optB88-vdW predicts that CdTe (P6422) (remark: doubtful: the cell's symmetry or starting geometry may have kept it from a lower structure) has a theoretical energy gap of 0.00 eV. When CdTe (F-43m) is measured, the band gap is 1.44 eV.
HSE06@PBE predicts that tetragonal KMgYN2 (P-4m2, #115) (at 2 GPa) has a theoretical energy gap of 2.21 eV.
AM05 gives trigonal lanthanum scandate (P3m1, #156) (on the lattice of LaYO3) a theoretical energy gap of 3.39 eV. As measured, unstrained LaScO3 (Pnma) has a band gap of 6.0 eV (onset of optical conductivity).
HSE06@PBE predicts that hexagonal AgY3S3TeSe (P-6, #174) has a theoretical energy gap of 2.49 eV.